First-principles data

Crystal & Symmetry & System & Method & Volume [Å³ per atom] & lab value \\
\hline
B$_{2}$OsW$_{2}$ & Cmmm, No. 65 & ISPIN = 1 & r2SCAN meta-GGA & 11.3 & - \\
Al$_{2}$BeO$_{6}$V & P$\bar{1}$, No. 2 & - & r2SCAN+U & 9.1 & - \\
AgRbS & I4/mmm, No. 139 & - & r2SCAN meta-GGA & 36.6 & - \\
CaCo2MnO6 & P-6c2 & - & r2SCAN meta-GGA & 11.3 & - \\
Ga$_{3}$SiZr$_{5}$ & P6$_{3}$/mcm, No. 193 & - & r2SCAN meta-GGA & 19.3 & - \\
Al$_{2}$CoSi & P4$_{2}$/mnm, No. 136 & - & DFT (PBE) & 14.9 & - \\
Cl$_{2}$Ti & Fd$\bar{3}$m, No. 227 & - & r2SCAN+U+rVV10 & 23.1 & - \\
GdH2 & Fm-3m & - & r2SCAN meta-GGA & 12.3 & volume 12.43 Å³/atom (diffraction) \\